We ran PBEsol on TaZr2P3 (space group I4/mmm) and found that its density is 7.365 g/cm³, its mean distance to the nearest neighbour is 2.554 Å, its lattice constant a is 3.649 Å, its lattice constant c is 15.46 Å and its mean distance from the P site to its 6 nearest neighbours is 2.579 Å.
When HfW2S6 (space group No. 156) is calculated with PBE+D3(BJ), the density is 7.404 g/cm³, the mean distance to the nearest neighbour is 2.451 Å, the lattice constant a is 3.264 Å, the lattice constant c is 17.95 Å and the mean distance from the Hf site to its 6 nearest neighbours is 2.493 Å.
When BiTlCs2Br6 (space group No. 225) (-0.8% isotropic strain within the (001) plane) is calculated with PBE, the density is 4.409 g/cm³, the mean distance to the nearest neighbour is 3.171 Å, the shortest distance from Br to its first shell of neighbours is 2.866 Å, the longest distance from Br to its first shell of neighbours is 3.181 Å and the strain normal to the (001) plane is 0.229 %.
When Ga3Nd (space group No. 221) (-0.8% isotropic strain within the (001) plane) is calculated with PBEsol, the density is 7.695 g/cm³, the mean distance to the nearest neighbour is 2.986 Å, the shortest distance from Ga to its first shell of neighbours is 2.986 Å, the longest distance from Ga to its first shell of neighbours is 3.005 Å and the strain normal to the (001) plane is 0.478 %.
In experiments on PdBe (Pm-3m), the density is 8.54 g/cm³ (X-ray density) and a = 2.813 Å (CsCl type). When B2 PdBe (space group No. 221) is calculated with PBEsol, the density is 8.694 g/cm³, the mean distance to the nearest neighbour is 2.428 Å, the lattice constant a is 2.804 Å and the mean distance from the Pd site to its 8 nearest neighbours is 2.428 Å.
When ordered SnZr0.5Ti0.5O3 (space group No. 123) is calculated with PBEsol, the density is 6.025 g/cm³, the mean distance to the nearest neighbour is 2.128 Å, the lattice constant a is 4.037 Å, the lattice constant c is 7.989 Å and the mean distance from the Sn site to its 12 nearest neighbours is 2.846 Å.
We ran PBE on MgCuO2 (space group P-6m2) and found that its density is 4.434 g/cm³, its mean distance to the nearest neighbour is 2.040 Å, its lattice constant a is 3.533 Å, its lattice constant c is 4.153 Å and its mean distance from the Cu site to its 4 nearest neighbours is 2.049 Å.
We ran LDA on Zn8SnSiGe2 (space group I4/mmm) and found that its density is 6.513 g/cm³, its mean distance to the nearest neighbour is 2.501 Å, its lattice constant a is 6.104 Å, its lattice constant c is 11.15 Å and its mean distance from the Zn site to its 10 nearest neighbours is 2.809 Å.
We ran PBEsol on ordered Mg0.5Cd0.5In2O4 (space group No. 216) (ε_[110] = -1%, uniaxial) and found that its density is 6.427 g/cm³, its mean distance to the nearest neighbour is 2.130 Å, its shortest distance from O to its first shell of neighbours is 2.062 Å, its longest distance from O to its first shell of neighbours is 2.212 Å and its mean transverse strain is 0.331 %.
When CdSn3O4 (space group Pm-3m) is calculated with PBEsol, the density is 7.257 g/cm³, the mean distance to the nearest neighbour is 2.479 Å, the lattice constant a is 4.958 Å and the mean distance from the Sn site to its 6 nearest neighbours is 2.479 Å.
When ZnB4Ge (space group No. 47) is calculated with PBEsol, the density is 5.305 g/cm³, the mean distance to the nearest neighbour is 1.994 Å, the lattice constant a is 3.048 Å, the lattice constant b is 3.530 Å, the lattice constant c is 5.273 Å and the mean distance from the Ge site to its 12 nearest neighbours is 2.497 Å.
When MoWO4 (space group Pc) is calculated with PBE, the density is 9.222 g/cm³, the mean distance to the nearest neighbour is 2.042 Å, the lattice constant a is 4.893 Å, the lattice constant b is 4.655 Å, the lattice constant c is 5.623 Å and the β of the conventional cell is 104.8 °.
When V2ZrTaSi4 (space group No. 25) is calculated with r2SCAN, the density is 6.700 g/cm³, the mean distance to the nearest neighbour is 2.515 Å, the lattice constant a is 3.542 Å, the lattice constant b is 7.208 Å, the lattice constant c is 4.721 Å and the mean distance from the Ta site to its 12 nearest neighbours is 2.826 Å.
Experiment gives HfBe5 (P6/mmm) a density of 6.006 g/cm³ (X-ray density) and a = 4.534, c = 3.471 Å (CaZn5 type, X-ray diffraction). We ran PBE on HfBe5 (space group No. 191) and found that its density is 6.090 g/cm³, its mean distance to the nearest neighbour is 2.234 Å, its lattice constant a is 4.525 Å, its lattice constant c is 3.437 Å and its mean distance from the Hf site to its 18 nearest neighbours is 2.765 Å.
Experimentally, TaRu (P4/mmm) has a density of 14.83 g/cm³ (L1_0) and a = 3.02, c = 3.37 Å (diffraction). When TaRu (space group P4/mmm) is calculated with PBEsol, the density is 15.11 g/cm³, the mean distance to the nearest neighbour is 2.729 Å, the lattice constant a is 3.024 Å, the lattice constant c is 3.390 Å and the mean distance from the Ta site to its 14 nearest neighbours is 2.908 Å.
Experiment gives InSb (F-43m) a density of 5.78 g/cm³ (300 K). When InSb (space group No. 123) is calculated with PBEsol, the density is 7.407 g/cm³, the mean distance to the nearest neighbour is 3.274 Å, the lattice constant a is 3.274 Å, the lattice constant c is 4.947 Å and the mean distance from the In site to its 14 nearest neighbours is 3.533 Å.
When ordered Sn0.5Ge0.25Si0.25O2 (space group No. 82) is calculated with PBEsol, the density is 6.395 g/cm³, the mean distance to the nearest neighbour is 1.787 Å, the lattice constant a is 4.757 Å, the lattice constant c is 10.70 Å and the mean distance from the Sn site to its 8 nearest neighbours is 2.199 Å.
In experiments on Cu (fc cubic, Fm-3m) at ambient pressure, the density is 8.96 g/cm³ (293 K). When Cu (space group No. 139) (pressurized to 9 GPa) is calculated with PBEsol, the density is 9.775 g/cm³, the mean distance to the nearest neighbour is 2.413 Å and the shortest distance from Cu to another atom is 2.413 Å.
Experimentally, AgEuAs (P63/mmc) has a density of 7.76 g/cm³ (Ni2In type, single crystal, X-ray density, X-ray diffraction) and a = 4.516, c = 8.107 Å. We ran PBEsol on AgEuAs (space group No. 194) and found that its density is 8.325 g/cm³, its mean distance to the nearest neighbour is 2.793 Å, its lattice constant a is 4.466 Å, its lattice constant c is 7.730 Å and its mean distance from the Eu site to its 12 nearest neighbours is 3.222 Å.
We ran PBE+D3(BJ) on Li2C3 (space group No. 12) and found that its density is 1.815 g/cm³, its mean distance to the nearest neighbour is 1.697 Å, its lattice constant a is 5.385 Å, its lattice constant b is 12.63 Å, its lattice constant c is 3.326 Å and its β of the conventional cell is 126.2 °.
When ordered PbS0.5Se0.5 (space group No. 166) is calculated with PBEsol, the density is 8.069 g/cm³, the mean distance to the nearest neighbour is 2.982 Å, the lattice constant a is 4.245 Å, the lattice constant c is 20.79 Å and the shortest distance from Pb to another atom is 2.962 Å.
When ZnCaO2 (space group No. 156) is calculated with PBE, the density is 3.771 g/cm³, the mean distance to the nearest neighbour is 2.057 Å, the lattice constant a is 3.563 Å, the lattice constant c is 5.505 Å and the mean distance from the Ca site to its 4 nearest neighbours is 2.209 Å.
When HfLu2Ba (space group No. 187) is calculated with PBEsol, the density is 9.320 g/cm³, the mean distance to the nearest neighbour is 3.238 Å, the lattice constant a is 3.432 Å, the lattice constant c is 11.63 Å and the mean distance from the Hf site to its 12 nearest neighbours is 3.303 Å.
Experimentally, CoCl2 (hexagonal, R-3m) has a density of 3.36 g/cm³ (298 K). When CoCl2 (space group C2/m) is calculated with rev-vdW-DF2 (remark: not the ground state), the density is 3.609 g/cm³, the mean distance to the nearest neighbour is 2.407 Å, the lattice constant a is 6.130 Å, the lattice constant b is 3.478 Å, the lattice constant c is 5.605 Å and the β of the conventional cell is 90.22 °.